We ran DFT-HSE06 on Ir2Ru (#164) and found that its electronic DOS in a window of about ±0.2 eV centered on the Fermi energy is 0.674 states/eV per atom and its mean carrier speed at the Fermi energy is 8.065 10⁵ m/s.
We ran DFT-r2SCAN on MoO6Pb3 (#148) and found that its theoretical min. direct gap is 1.400 eV.
We ran optB88-vdW on Hf2Ta2CN (Cmmm) and found that its electronic DOS in a window of about ±0.2 eV centered on the Fermi energy is 0.428 states/eV per atom.
When Al2N3Sc (#156) (pressurized to 16 GPa) is calculated with DFT-PBEsol, the average volume per atom is 10.8 Å^3/atom.
We ran DFT-r2SCAN on CdNaSb (#129) and found that its average electron effective mass is 0.20 m0.
When Al4Rh2Ru (#65) is calculated with PET-OMat-S (machine-learned potential), the lowest zone-center optical phonon frequency (negative if imaginary) is 86.75 1/cm.
We ran DFT-r2SCAN on Na5Al2 (R-3m) and found that its E_form is 0.11 eV atom⁻¹.
We ran DFT-HSE06 on BaPb3Se6Sr2 (#12) and found that its theoretical energy gap is 2.15 eV.
When GeS3SeZr (#36) is calculated with r2SCAN+rVV10, the average volume per atom is 22.4 Å^3/atom.
We ran DFT-PBEsol on KO3Sn (#99) and found that its Drude ħω_p (rms average over x, y and z) is 2.150 eV, its basal-plane Drude plasma energy ħω_p is 2.620 eV, its c-axis Drude plasma frequency is 0.369 eV, its orientationally averaged ρλ figure of merit is 20.02 10⁻¹⁶ Ω m², its resistivity–mean free path product in the basal plane is 14.14 10⁻¹⁶ Ω m² and its ρ_0 × λ (∥ c) is 119.3 10⁻¹⁶ Ω m².
We ran DFT-HSE06 on Ba4O3 (P-43m) (+2.4% biaxial strain in the (111) plane) and found that its average volume per atom is 32.4 Å^3/atom.
When BaClLuO2 (#99) is calculated with DFT-r2SCAN, the lowest zone-center optical phonon frequency (negative if imaginary) is 114.3 1/cm, the average κ_L at room temperature is 8.828 W/(m K), the phonon thermal conductivity perpendicular to the c-axis at room temperature is 11.53 W/(m K), the c-axis lattice thermal conductivity at room temperature is 3.431 W/(m K) and the orientation-averaged phonon thermal conductivity at room temperature for isotopically pure material is 8.863 W/(m K).
We ran DFT-PBEsol on AsGePZn (#24) (remark: without LO-TO splitting) and found that its ω_max(Γ) is 355 1/cm.
When LuMo5 (#123) (+1% strain along [100], no Poisson relaxation) is calculated with PET-OMAD-S (machine-learned potential) (remark: without LO-TO splitting), the ω_max(Γ) is 248 1/cm.
When ordered AlP0.75As0.25 (#160) is calculated with OFR2, the E_form is -0.63 eV atom⁻¹.
When TaVIr10 (C2/m) is calculated with LAK (remark: doubtful: it includes the strain energy of another functional's geometry), the E_form is -0.41 eV atom⁻¹.
We ran DFT-HSE06 on Cd5Hg2S6Se (#44) (-1% [100] uniaxial strain) and found that its average volume per atom is 26.0 Å^3/atom.
When AlCuHg2Se4 (#121) is calculated with r2SCANh, the theoretical energy gap is 0.82 eV.
We ran DFT-r2SCAN on HgMgP4Sn2 (#82) and found that its average volume per atom is 25.2 Å^3/atom.
When ZnGeO3 (Pmma) is calculated with r2SCAN0, the theoretical energy gap is 3.97 eV.
When Au3Cu3Hf3TiZr2 (#35) is calculated with r2SCAN+rVV10, the E_form is -0.35 eV atom⁻¹.
We ran PET-OMat-S (machine-learned potential) on K2LiP (#160) (remark: doubtful: it relaxed to a cell whose proportions differ from the given one's by over 8%) and found that its stiffness matrix element C44 is 5.90 GPa, its ν (Hill average) is 0.191, its longitudinal wave velocity of the polycrystalline aggregate is 3.663 km s⁻¹, its v_t (polycrystal) is 2.263 km s⁻¹ and its Debye temperature derived from elastic moduli is 236.4 K.
When Ca6Cd3In2Mg (#107) (lattice fixed to that of Ca6MgCd3Al2) is calculated with DFT-r2SCAN, the lowest zone-center optical phonon frequency (negative if imaginary) is 31.10 1/cm.
Experimentally, unstrained Ag3RbTe2 (C2/m) has a volume of 28.47 Å³/atom (diffraction). When Ag3RbTe2 (#164) (+0.8% biaxial strain parallel to (0001)) is calculated with DFT (LDA) (remark: doubtful: it relaxed to a cell whose proportions differ from the given one's by over 8%), the average volume per atom is 31.1 Å^3/atom.